Computed values

| compound | symmetry | case | method | remark | result | experimental value |
|---|---|---|---|---|---|---|
| Co-Pd compound CoPd | P-6m2 | - | PBE | - | density of states within about 0.2 eV of the Fermi energy 1.072 states/eV per atom; ⟨vF⟩ 3.247 10⁵ m/s; DOS spin polarization near EF -74.98 %; maximum spin magnetic moment on a single atom 1.942 μ_B; direction-averaged Drude plasma frequency 6.130 eV; free-carrier plasma energy in the ab plane 6.258 eV | CoPd (alloy, Fm-3m): ordered moment 2 μB (for Co, neutron diffuse scattering) |
| CdVO2S | P4/mmm | - | PBE | - | atomic volume 14.3 Å³/atom | - |
| Zr2CP | P4/mmm | - | PBEsol | - | ΔEf -0.93 eV atom⁻¹ | - |
| Hg3AsSe4I | - | 2D sheet, +1% biaxial strain in its plane | PBEsol | - | nearest-neighbor distance averaged over all atoms 2.557 Å; thickness t measured between outermost atomic centres 3.479 Å; distance from iodine to the closest atom in its first coordination shell 3.053 Å; maximum distance from I to its first-shell neighbors 3.053 Å | - |
| NbW2CN2 | P3m1 | at 2 GPa | LDA | - | density of states within about 0.4 eV of the Fermi energy 0.511 states/eV per atom | - |
| CrFeCo4Ge2 (chromium iron cobalt germanide) | R-3m | +2% biaxial strain in the (0001) plane | PBEsol | - | cell parameter a 4.086 Å; unit cell dimension c 19.38 Å; volumetric mass density 8.692 g/cm^3; nearest-neighbor distance averaged over all atoms 2.412 Å; distance from germanium to the closest atom in its first coordination shell 2.411 Å; maximum distance from Ge to its first-shell neighbors 2.886 Å | - |
| alpha-cesium chloride | Pm-3m | +0.5% biaxial strain in the (001) plane | PBE | - | elastic strain energy 0.089 meV per atom; ⟨σ∥⟩ (tension positive) 0.179 GPa | - |
| Li2CdNb2O7 | I4/mmm | - | PBE | - | volumetric mass density 4.927 g/cm^3; nearest-neighbor distance averaged over all atoms 2.036 Å; cell parameter a 3.954 Å; unit cell dimension c 18.29 Å; average of the 12 shortest interatomic distances from the Cd site 2.750 Å | - |
| TiAgAl2 | P4/mmm | at 3 GPa | PBE | - | volume strain εV -2.575 % | - |
| chalcopyrite copper gallium telluride | - | +1.6% biaxial strain in the (001) plane, other dimensions held | r2SCAN+D3(BJ)-ATM | - | elastic strain energy 5.067 meV per atom; ⟨σ∥⟩ (tension positive) 1.842 GPa | - |
| ZrTi4N5 (zirconium titanium nitride) | R-3m | +1% uniaxial strain along [0001] | PBEsol | - | average lateral strain -0.283 % | - |
| SnPI | Cm | +2.25% shear strain between [010] and [001] | LDA | - | mh* (harmonic average over directions) 0.613 m0 | - |
| Sb2STe2 | P3m1 | -3.6% biaxial strain in the (0001) plane | PBE+D3(BJ) | - | elastic strain energy 20.09 meV per atom; ⟨σ∥⟩ (tension positive) -3.204 GPa | - |
| K2TaVO6 (potassium tantalum vanadium oxide) | Fm-3m | - | PET-OMAD-S (machine-learned potential) | - | bulk modulus K 186 GPa | - |
| ZnSnPAs | Pmm2 | +0.5% uniaxial strain along [010] | rev-vdW-DF2 | - | atomic volume 25.0 Å³/atom | - |
| cubic Laves phase lanthanum dialuminide | Fd-3m | - | r²SCAN | without LO-TO splitting | highest phonon wavenumber at q = 0 (without LO–TO splitting) 314 1/cm | - |
| Mg3FeNi8O16 (magnesium iron nickel oxide) | R3m | - | r²SCAN | - | maximum spin magnetic moment on a single atom 3.970 μ_B | - |
| In5P4As | Imm2 | - | PBE | - | G_VRH 29.98 GPa; modulus of elasticity (Hill average) 76.54 GPa | - |
| manganese metavanadate | C2/m | - | r²SCAN | - | maximum spin magnetic moment on a single atom 4.343 μ_B | - |
| Hf2VPtSi4 (hafnium vanadium platinum silicide) | Pm | -1% uniaxial strain along [100] | SCAN | - | density of states within about 0.2 eV of the Fermi energy 0.567 states/eV per atom | - |
| Ca2ZrTiO6 (calcium zirconium titanium oxide) | P4/mmm | - | PBEsol+U | doubtful | mh* (harmonic average over directions) 1.436 m0 | - |
| InAlO3 (indium aluminum oxide) | Cm | - | PBEsol | doubtful | mh* (harmonic average over directions) 3.362 m0 | - |
| β-cristobalite-like carbon dioxide | - | - | PBEsol | - | static dielectric constant ε0 6.3 | CO2 (Pa-3): static permittivity 2.12 (polycrystal, 96% dense, time-domain reflectometry) |
| Cu3NbS2O2 | Cmm2 | - | PBEsol | - | electron effective mass 0.43 m0 | - |
| MnRuAs (manganese ruthenium arsenide) | P-62m | at 4.5 GPa | PBE | - | magnetic moment per atom 1.32 μB per atom | MnRuAs (Fe2P type, P-62m) at ambient pressure: saturation moment per atom 1.3 μB |
| 2H-silver | - | +3% biaxial strain in the (0001) plane, other dimensions held | GFN1-xTB (tight binding) | without LO-TO splitting | highest phonon wavenumber at q = 0 (without LO–TO splitting) 144 1/cm | - |
| CsCl-type MnAu | - | -3% biaxial strain in the (111) plane | PBEsol | - | magnetic moment per atom 0.00 μB per atom | - |
| TiSnS2Se2 | Pm | - | PBE+D3(BJ) | - | atomic volume 22.3 Å³/atom | - |
| PbRu2SnO6 (lead ruthenium tin oxide) | P4/mmm | at 8 GPa | PBEsol | - | atomic volume 11.7 Å³/atom | - |
| chromium vanadate-III | - | -1% uniaxial strain along [001] | PW91 | - | magnetic moment per atom 0.50 μB per atom | - |
| platinum | - | - | LDA | - | cell parameter a 3.902 Å; volumetric mass density 21.81 g/cm^3; nearest-neighbor distance averaged over all atoms 2.759 Å; distance from platinum to the closest atom in its first coordination shell 2.759 Å; maximum distance from Pt to its first-shell neighbors 2.759 Å | a = 3.923 Å (cubic, 300 K), density 21.4 g/cm³ (cubic) |
| InGaN2 (indium gallium nitride) | P3m1 | - | PBEsol+D3(BJ) | - | atomic volume 13.3 Å³/atom | - |